Compound; Symmetry; System; Method; Result; lab value
zinc-blende BP; -; -; B3LYP; Debye temperature (Θ_D) 1098 K; Debye temperature = 985 K
perovskite NaOsO3; -; -; revTPSS; calculated E_gap 0.2 eV; band gap = 0.1 eV (extrapolated to 0 K, by optical conductivity)
hexagonal Hf5Sn3; P63/mcm; -; r2SCAN+D4; "lattice parameter a 8.393 angstrom; unit cell dimension c 5.693 angstrom"; a = 8.376, c = 5.737 Å (diffraction)
kesterite Cu2ZnGeS4; -; -; RPBE; V/N 20 Å³ per atom; -
cubic RbCaF3; -; -; rev-vdW-DF2; "polycrystalline shear modulus G 28.8 GPa; polycrystalline elastic modulus E 73.0 GPa; aggregate Poisson's ratio 0.268; elastic constant C11 114 GPa; elastic constant C12 21.4 GPa; elastic constant C13 21.4 GPa"; shear modulus = 27.28 GPa (perovskite, 298 K, Hill average of measured single-crystal constants, ultrasonic pulse), Poisson's ratio = 0.27 (cubic perovskite, 298 K, Hill average of measured single-crystal elastic constants, ultrasonic pulse)
W5Si3-type Cr5Si3; -; -; PBE+D3; "lattice parameter a 8.981 angstrom; unit cell dimension c 4.527 angstrom"; a = 9.17, c = 4.636 Å (tetragonal, X-ray diffraction)
hexagonal InGaO3; P63/mmc; -; HSE06 hybrid DFT; "lattice parameter a 3.317 angstrom; unit cell dimension c 12.045 angstrom"; a = 3.31, c = 12.039 Å (database record of J. Inorg. Nucl. Chem. 30)
triclinic LiSrAl3N4; P-1; on the r2SCAN structure; an optimally tuned hybrid with spin-orbit coupling; calculated E_gap 4.7 eV; optical gap = 4.7 eV